{"compound": "Mn3Si", "space_group": "#225", "method": "r2SCAN", "V/N [Å³/atom]": 11.2, "experiment": "volume 11.67 Å³/atom (diffraction)"}
{"compound": "SnSb3", "space_group": "#229", "method": "r²SCAN+rVV10", "crystallographic density D_x [g/cm³]": 7.00, "decomposition energy (negative if stable) [meV per atom]": 20, "cohesive energy [eV per atom]": 2.95, "electronic DOS g(E_F) [per eV per atom]": 0.38}
{"compound": "TiHfN2", "space_group": "#166", "method": "Ziman's formula (on r²SCAN's electron-phonon coupling, with PBEsol's spin-orbit correction)", "r2SCAN phonon-limited temperature coefficient of resistivity α at 300 K with any correction for spin-orbit coupling [% per K]": 0.411}
{"compound": "CaAl2O4", "space_group": "Cmcm", "method": "r2SCAN", "phonon thermal conductivity κ_ph in the direction where it is highest, from the Boltzmann equation with r2SCAN at 300 K [W/m-K]": 7.22}
{"compound": "DyCuSn", "space_group": "P63mc", "method": "r2SCAN", "E_f [eV per atom]": -0.68}
{"compound": "Nb5HfC6", "space_group": "#12", "method": "r2SCAN", "shear modulus of elasticity [GPa]": 210, "modulus of elasticity in tension [GPa]": 512}
{"compound": "Al3LaBr12", "space_group": "#152", "method": "r²SCAN+rVV10, harmonic", "softest optical mode frequency at the Γ point (r2SCAN, negative for an unstable mode) [cm-1]": -4, "ω_max(Γ) (r2SCAN, no LO-TO splitting) [cm-1]": 472, "highest phonon frequency calculated with r2SCAN [cm-1]": 475}
{"compound": "NbAlO4", "space_group": "#13", "method": "G0W0 from r²SCAN (with r²SCAN's spin-orbit coupling added)", "smallest direct bandgap in single-shot GW (G₀W₀) with spin–orbit effects [eV]": 5.45, "theoretical direct QP gap minus fundamental QP gap (G_0W_0, SOC included) [eV]": 0.12}
{"compound": "Mg4TeSe3", "space_group": "#160", "method": "r2SCAN", "theoretical band gap [eV]": 2.21}
{"compound": "In4AsP3", "space_group": "#38", "method": "r2SCAN", "shear modulus of elasticity [GPa]": 33, "modulus of elasticity in tension [GPa]": 84}
{"compound": "Au4PdLa8", "space_group": "#166", "method": "PBEsol", "net spin moment [μB/atom]": 0.00}
{"compound": "GaPd3Sc2(10-12)", "space_group": "#164", "method": "r2SCAN", "workfunction [eV]": 3.85}
{"compound": "monoclinic ZrO2", "space_group": "P21/c", "method": "r²SCANh", "V/N [Å³/atom]": 11.7, "experiment": "volume 11.70 Å³/atom (diffraction)"}
{"compound": "NiLaCa", "space_group": "#63", "method": "r2SCAN", "bulk resistivity at room temperature [micro-ohm cm]": 63.0}
{"compound": "AlFe2B2 MAB phase(101)", "method": "r2SCAN", "surface energy per unit area [J m-2]": 2.30}
{"compound": "Sc4YS6", "space_group": "#63", "method": "r2SCAN", "E_f [eV per atom]": -2.22}